monoclinic GaSiSn2Bi2 in Pm
functional: DFT (r2SCAN)
atomic volume: 26.8 Å³ per atom

monoclinic Ir2P3N in P2_1
functional: hybrid DFT (HSE06)
atomic volume: 13.6 Å³ per atom

orthorhombic SnPdLa in Pnma
functional: DFT (r2SCAN)
atomic volume: 24.6 Å³ per atom

tetragonal InCu2Sc3 in P4/mmm
functional: DFT (r2SCAN)
atomic volume: 18.8 Å³ per atom

AgCu3 in P4/nmm
functional: PET-OMAD-S (machine-learned potential)
atomic volume: 12.7 Å³ per atom

tetragonal ZnAuMg6 in I4/mmm
functional: MACE-MPA-0 (machine-learned potential)
atomic volume: 20.4 Å³ per atom

monoclinic KO3Cl in P21/m
functional: DFT-PBEsol
atomic volume: 17.2 Å³ per atom
observed: volume 17.05 Å³/atom (diffraction)

InSb5Te9 in Cm
functional: rVV10
atomic volume: 33.9 Å³ per atom